DFT results

According to PET-OMat-S (machine-learned potential), Sc2TiZnN (P4/mmm) has an average volume per atom of 16.0 A^3/atom.
According to WC, cubic Mg2Si (Fm-3m) (ε_[111] = +1%, uniaxial) has an average volume per atom of 21.4 A^3/atom. Experiment gives unstrained Mg2Si (Fm-3m) a volume of 21.22 Å³/atom (diffraction).
According to PBEsol, orthorhombic Al2BaS4 (Cccm) has a directionally averaged hole effective mass (harmonic mean) of 0.788 mₑ, a Hill-averaged shear modulus GH of 20.01 GPa, a Hill-averaged Young's modulus of 50.68 GPa, a Hill-averaged Poisson ratio of 0.267 and a vL (polycrystal) of 4.535 km/s.
At the GW (G0W0@HSE06) level, orthorhombic GeCl2 (Pnma) shows a calculated energy band gap of 3.57 eV.
According to r2SCAN, orthorhombic In3ZnAg4La2 (Amm2) (applied [100]–[010] shear of +2.25%) has an energy relative to the unstrained structure of 1.194 meV atom⁻¹ and a stress in shear of 0.700 GPa.
At the PET-OMat-S (machine-learned potential) level, CrFe4 (I4/mmm) shows a B0 of 141 GPa.
According to PET-OMAD-S (machine-learned potential), rhombohedral MgGeN2 (R-3m) ((10-10) in-plane biaxial strain of +3%) has an average lattice thermal conductivity at 300 K of 12.17 W/(m K), a κL (⊥ c, 300 K) of 13.68 W/(m K), a lattice thermal conductivity κL along c at 300 K of 9.162 W/(m K) and a directionally averaged lattice thermal conductivity at 300 K without isotope scattering of 12.60 W/(m K).
At the LDA level, rhombohedral TaS2 (R-3m) ((0001) in-plane biaxial strain of -0.8%) shows a density of states N(E) averaged over approximately EF ± 0.2 eV of 0.454 states/eV per atom, a mean Fermi velocity ⟨vF⟩ of 5.647 10⁵ m/s, an energy relative to the unstrained structure of 1.706 meV atom⁻¹ and a mean in-plane stress (negative in compression) of -1.728 GPa.
At the PBEsol level, tetragonal Ru2GeGa (P4/mmm) shows a lowest optical phonon frequency at Γ (imaginary shown as negative) of 89.79 cm^-1, a basal-plane ρe-ph at 300 K of 12.18 micro-ohm cm, a ρph(300 K) along c of 12.73 micro-ohm cm, an electron-phonon coupling constant λ of 0.877 and an electron mean free path (EMFP) at 300 K of 9.059 nm.
At the PBEsol level, rhombohedral RuTiO3 (R-3) shows a lowest optical phonon frequency at Γ (imaginary shown as negative) of 174.9 cm^-1.
At the LDA level, tetragonal AlGa2Cu3 (P4/mmm) (fixed Ni3Ga2Al cell) shows a density of states N(E) averaged over approximately EF ± 0.2 eV of 0.311 states/eV per atom.
According to r2SCAN, orthorhombic Cu2Sn3Al (Fmm2) (uniaxial [010] strain of -3.6%, laterally clamped) has a calculated energy band gap of 0.00 eV.
According to HSE06, rhombohedral Al3B4N7 (R3m) has a calculated Eg (direct) of 5.461 eV.
At the LDA level, orthorhombic ordered AlAs0.5Sb0.5 (Pmn21) (at 4.5 gigapascals) shows a calculated Eg (direct) of 0.649 eV.
According to LDA (VWN), 1T-NbTe2 has a density of states N(E) averaged over approximately EF ± 0.4 eV of 0.623 states/eV per atom.
According to GW (G0W0@PBEsol), monoclinic Sr3Ba3S2Se4 (C2) has a calculated energy band gap of 3.24 eV.
At the r2SCAN+D3(BJ) level, AlBiSe (P21/m) (+2.4% uniaxial strain along [010], other dimensions held) shows a calculated energy band gap of 1.10 eV.
At the HSE06 level, hexagonal AlAu2 (P63/mmc) (remark: doubtful: it relaxed to a cell whose proportions differ from the given one's by over 8%) shows a lowest optical phonon frequency at Γ (imaginary shown as negative) of 38.14 cm^-1.
According to PET-MAD-S 1.6 (machine-learned potential), rhombohedral AlScCu2O4 (R-3m) (superlattice with a 2 + 2 repeat) has an average lattice thermal conductivity at 300 K of 16.54 W/(m K), a κL (⊥ c, 300 K) of 13.61 W/(m K), a lattice thermal conductivity κL along c at 300 K of 22.40 W/(m K) and a directionally averaged lattice thermal conductivity at 300 K without isotope scattering of 16.73 W/(m K).
According to r2SCAN+SOC, triclinic Cu2BeMgF8 (P-1) has a net magnetic moment μ of 0.17 Bohr magnetons per atom.
According to MACE-MPA-0 (machine-learned potential), tetragonal Pb2AcNaS4 (I4/mmm) has an average volume per atom of 27.0 A^3/atom.
According to SevenNet-l3i5 (machine-learned potential), CaPt2SiGe (I4mm) has a B0 of 95 GPa.
According to LDA, cubic ordered Mg0.75Hg0.25S (P-43m) (at 1 gigapascals) has a calculated Eg (direct) of 1.815 eV.
According to WC, monoclinic Sr2Ba2AsSe2I (P2/m) (remark: doubtful: it includes the strain energy of another functional's geometry) has an E_form of -1.73 eV/atom.